r2SCAN run on Sn2Ge3Si3 [Pm] finished: a-axis lattice constant = 7.112 angstrom, cell parameter along the b axis = 4.106 angstrom, c-axis lattice parameter = 7.134 angstrom
r²SCAN+rVV10 run on graphite (C) [P63/mmc], freestanding sheet, 2 layers finished: electron work function = 4.33 eV [observed: C (P63/mmc): work function = 4.8 eV (film, 7 layers, Kelvin probe force microscopy in ultra-high vacuum)]
PBEsol run on ZnMg3F8 [Cmmm], v_F^{0} center (site 3 of 3), 24-atom cell finished: total spin moment per cell = 0.969 Bohr magnetons, largest on-site spin moment = 0.035 Bohr magnetons
SevenNet-l3i5 (machine-learned potential) run on L12 Pd3Au [Pm-3m] finished: volume per atom = 16.1 Å^3/atom
PET-OMat-S (machine-learned potential) run on ZrHfS4 [Pc] finished: mixing energy relative to ZrS2 and HfS2 in the Pca21 structure = -0.155 meV per atom
MS2 run on VW3S4Se4 [P-6m2] (remark: doubtful: it includes the strain energy of another functional's geometry) finished: formation enthalpy = -0.71 eV per atom
GLLB-SC run on Sn2GeSeTe2 [P3m1] finished: orientationally averaged effective hole mass (harmonic average) = 0.250 mₑ
LDA run on HgPdCs2I6 [I4/mmm] finished: computed E_gap = 0.80 eV